First-principles data

Calculations on Ni$_2$Mo$_3$O$_8$ (space group P6$_3$mc, no. 186) with LDA+U yield a maximum local spin moment of 1.742 Bohr magnetons. Measurements on Ni2Mo3O8 (P63mc) find an ordered moment of 1.1 μB (hexagonal, polar honeycomb M2Mo3O8 type, single crystal, for Ni, 2 K, single-crystal neutron diffraction).

Calculations on a (11-20) slab of Gadox (gadolinium oxysulfide) (3.8 Å thick film) with HSE03 yield a maximum local spin moment of 6.882 Bohr magnetons.